Computed values

Calculations on SrO in P63/mmc with r2SCAN yield a V/N of 20.3 Å^3/atom. In experiments on SrO (Fm-3m), the volume is 14.99 Å³/atom (diffraction).
Calculations on LiSbO3 in Pnna with r2SCAN yield a shear elastic modulus of 71 GPa and an E-modulus of 177 GPa.
With r2SCAN, we obtain for AcFe9Si4 in I4/mcm a crystal density of 7.21 g/cm^3, a formation energy with respect to competing phases of 22 meV atom⁻¹, a cohesive energy of 4.84 eV/atom and a D(EF) of 0.66 per eV per atom.
Calculations on orthorhombic ErP5O14 with HSE06 (remark: 4f levels left out) yield a calculated band gap Eg of 7.66 eV.
Calculations on RbBiTe2 in R-3m with r2SCAN yield a formation enthalpy of -0.73 eV/atom.
Calculations on Dy2O3 in P-3m1 with G0W0 from r2SCAN (remark: 4f levels left out) yield a minimum direct G0W0 band gap (r2SCAN starting point) of 6.47 eV and a ΔEg (direct minus fundamental, G0W0 from r²SCAN) of 0.09 eV. In the lab, Dy2O3 (Ia-3) shows a band gap of 4.9 eV.
With HSE06, we obtain for Sr2PaN3 in Fddd a calculated band gap Eg of 2.37 eV.
Calculations on TlPSeS2(110) in Immm with r2SCAN+rVV10 yield an E_vac − E_VBM of 5.77 eV.
Calculations on La5Sn3Se in P63/mcm with r2SCAN+rVV10 yield a largest atom-resolved magnetic moment of 0.17 Bohr magnetons, a magnetisation μ0M of 0.04 T, a modulus of the electron spin polarization P(EF) of 76 % and an E(lowest non-FM order) − E(FM) of 13 meV per magnetic atom.
Calculations on Sc6Sn7Cl32 in P-3 with r2SCAN+rVV10 yield a shear elastic modulus of 6 GPa and an E-modulus of 17 GPa.
Calculations on NaLiZnGeO4 in I-4 with r2SCAN+rVV10 yield a calculated minimum vertical gap between the valence and conduction bands of 3.34 eV.
Calculations on Ba3Nb2VO9 in P-3m1 with r2SCAN yield a crystal density of 6.48 g/cm^3, a formation energy with respect to competing phases of 12 meV atom⁻¹ and a cohesive energy of 6.42 eV/atom.